Simulation summary

TbMnSi (space group Pnma) was studied in PBE, where its V/N equals 19 Å3/atom. In the lab, TbMnSi (Pnma) shows a volume of 18.98 Å³/atom (diffraction).
V$_{4}$CN$_{3}$ (space group Pm$\bar{3}$m) (external pressure of 7.5 GPa) was studied in GFN1-xTB (tight binding), where its G$_{VRH}$ equals 89.19 GPa, its Hill Young's modulus E$_{H}$ equals 233.9 GPa, its C$_{11}$ equals 363.4 GPa, its C$_{12}$ equals 128.4 GPa, its C$_{44}$ equals 74.07 GPa and its Poisson's ratio from the Hill-averaged bulk and shear moduli equals 0.311.
Within PBEsol, ordered In$_{0.5}$Ga$_{0.25}$Sc$_{0.25}$N (space group I$\bar{4}$) is found to have a calculated lowest direct band-gap energy E$_{dir}$ of 1.584 eV.
Cs$_{3}$Ca$_{2}$Cl$_{7}$ (space group I4/mmm) (cell parameters taken from Rb$_{3}$Ca$_{2}$Cl$_{7}$) was studied in PBEsol (remark: doubtful: the result may have an error that comes from the set-up or the analysis), where its m$_{e}$* equals 0.53 m0.
CsCuI$_{3}$ (space group P6$_{3}$/mmc) was studied in PBE, where its E$_{form}$ equals -0.8 eV atom⁻¹.
ordered Sn$_{0.5}$Si$_{0.5}$O$_{2}$ (space group F$\bar{4}$3m) was studied in PBE, where its density equals 2.550 g/cm3 and its nearest-neighbor distance averaged over all atoms equals 1.678 Å.
Within HSE06@PBE, ordered ZnS$_{0.5}$Se$_{0.5}$ (space group P3m1) ((0001) biaxial strain, ε = +3%) is found to have a calculated energy gap of 2.5 eV.
Within PBEsol, tetragonal ZrO$_{2}$ (uniaxial strain ε = +1% along [001]) is found to have a V/N of 11 Å3/atom. Experimentally, unstrained ZrO2 (P42/nmc) has a volume of 11.13 Å³/atom (diffraction).
Cd$_{3}$P$_{2}$ (space group Ia$\bar{3}$) was studied in PBE, where its E$_{form}$ equals -0.1 eV atom⁻¹. As measured, Cd3P2 (P42/nmc) has a formation enthalpy of -27.4 kcal/mol, or -0.238 eV/atom (298 K).
Within r2SCAN, YB$_{6}$ (space group Pm$\bar{3}$m) is found to have a lattice parameter along the a axis of 4.090 Å, a density of 3.732 g/cm3, a nearest-neighbor distance averaged over all atoms of 1.823 Å, a distance from yttrium to the closest atom in its first coordination shell of 3.004 Å and a distance from Y to its farthest first-shell neighbor of 3.004 Å. In the lab, YB6 (Pm-3m) shows a = 4.07 Å (D2_1 (CaB6 type)) and a density of 3.7 g/cm³.
MnFeAl$_{2}$Sn$_{2}$ (space group P$\bar{4}$m2) ((001) biaxial strain, ε = -3.6%) was studied in PBEsol, where its V/N equals 16 Å3/atom.
Within PBE, zinc-blende CdSe (space group F$\bar{4}$3m) is found to have a Poisson's ratio from the Hill-averaged bulk and shear moduli of 0.348, a polycrystalline longitudinal sound velocity of 3.485 km/s, an aggregate shear-wave velocity V$_{S}$ of 1.684 km/s and a Debye temperature from elastic constants of 180.9 K. In experiments on CdSe (P63mc), the Poisson's ratio is 0.37, the longitudinal speed of sound is 3.57 km/s (single crystal, low temperature, resonant Brillouin scattering) and the Debye temperature is 181 K. In experiments on CdSe (hexagonal, class 6mm, P63mc), the transverse speed of sound is 1540 m/s, or 1.54 km/s (piezoelectrically stiffened shear mode v4D).
Ga2TeSe (space group R3m) was studied in LDA, where its V/N equals 26 Å3/atom.
Within PBEsol, CoNi$_{4}$Si$_{10}$ (space group I4/mmm) (uniaxial ε_[100] = -3%, ε$_{⊥}$ = 0) (remark: doubtful) is found to have a density of states N(E) averaged over approximately E$_{F}$ ± 0.4 eV of 0.221 states/eV per atom.
Within MACE-MPA-0 (machine-learned potential), Mn2PtZn (space group P4mm) (remark: not the ground state; doubtful: it relaxed to a cell whose proportions differ from the given one's by over 8%) is found to have a lowest optical-branch frequency at the BZ center (negative for an imaginary mode) of 116.5 cm-1.
Mg5SSe4 (space group R3m) was studied in PBEsol, where its m$_{e}$* equals 0.20 m0.
Within r2SCAN, CsInS$_{2}$ (space group I4/mcm) is found to have a density of 4.220 g/cm3, a nearest-neighbor distance averaged over all atoms of 2.752 Å, a lattice parameter along the a axis of 8.407 Å, a lattice parameter c of 6.945 Å and an average distance from the Cs site to its 10 nearest neighbors of 3.600 Å.
Ti$_{6}$InSb (space group P$\bar{6}$m2) (external pressure of 7.5 GPa) was studied in PBE, where its density of states N(E) averaged over approximately E$_{F}$ ± 0.2 eV equals 1.045 states/eV per atom.
Within PBE, CdZn$_{2}$Se$_{3}$ (space group P3m1) is found to have a V/N of 26 Å3/atom.
Within PBE, AlSb is found to have a G$_{VRH}$ of 29.95 GPa, a Hill Young's modulus E$_{H}$ of 74.55 GPa, a C$_{11}$ of 77.21 GPa, a C$_{12}$ of 34.43 GPa and a C$_{44}$ of 37.52 GPa. When it is measured, the shear modulus is 31.9 GPa, the Young's modulus is 83 GPa (polycrystal, 298 K), the C11 is 89.4 GPa (cubic ZnS structure), the C12 is 44.27 GPa (single crystal, 300 K) and the C44 is 41.6 GPa (cubic ZnS structure).
monoclinic HfO$_{2}$ (space group P2$_{1}$/c) was studied in WC (remark: doubtful), where its orientationally averaged effective hole mass (harmonic average) equals 2.690 m0.
Within PBE, Cs$_{2}$PbF$_{6}$ (space group Fm$\bar{3}$m) is found to have a lowest optical-branch frequency at the BZ center (negative for an imaginary mode) of -26.47 cm-1, a mean clamped-ion dielectric constant of 2.138, a mean long-wavelength refractive index of 1.462 and a signed birefringence (n$_{ε}$ − n$_{ω}$) of 0.000.
ordered BaZr$_{0.5}$Ti$_{0.5}$O$_{3}$ (space group P4/mmm) was studied in PBE+SOC, where its calculated energy gap equals 2.3 eV. In experiments on BaZr0.5Ti0.5O3 (alloy, Pm-3m), the band gap is 3.3 eV (diffuse reflectance).
Within EAM (force field), Au$_{3}$Cu$_{4}$ (space group Imm2) ((001) biaxial strain, ε = -2%) (remark: doubtful: it relaxed to a cell whose proportions differ from the given one's by over 8%) is found to have an E(ε) − E(0) of 6.240 meV atom⁻¹ and a mean in-plane normal stress in the tension-positive convention of -3.515 GPa.
Within r2SCAN, HfN (space group P63/mmc) (started as P63/mmc) (remark: doubtful) is found to have a mean Fermi speed of 5.032 10⁵ m/s.
Within Buckingham (force field), TiO$_{2}$(B) (uniaxial strain ε = +1.2% along [010]) is found to have an E(ε) − E(0) of 1.553 meV atom⁻¹ and a uniaxial tensile stress (negative in compression) of 3.441 GPa.
Within HSE06, Mo2S3Te (space group P3m1) is found to have a calculated energy gap of 0.6 eV.
Within AM05, Cd2Zn2Se2TeS (space group P3) (remark: doubtful: it includes the strain energy of another functional's geometry) is found to have an E − E(P3m1 ordering) of -19.02 meV atom⁻¹.
AgNaO (space group P4/mmm) was studied in PBE, where its E$_{form}$ equals -0.7 eV atom⁻¹.
Within revPBE+D3(BJ), hexagonal Li$_{3}$P (space group P6$_{3}$/mmc) ((0001) biaxial strain, ε$_{∥}$ = +3%, ε$_{⊥}$ = 0) is found to have a lowest optical-branch frequency at the BZ center (negative for an imaginary mode) of 130.5 cm-1.
Within HSE06@PBE, Cs2HfS3 (space group P21/m) is found to have a calculated energy gap of 2.5 eV.
Within Stillinger-Weber (force field), an atomically thin sheet of ordered MoS$_{0.5}$Se$_{1.5}$ (in-plane ε$_{xx}$ = ε$_{yy}$ = -1.6%) is found to have an E(ε) − E(0) of 6.708 meV atom⁻¹ and an average in-plane stress σ$_{2D}$ (+ tensile, − compressive) of -2.262 N/m.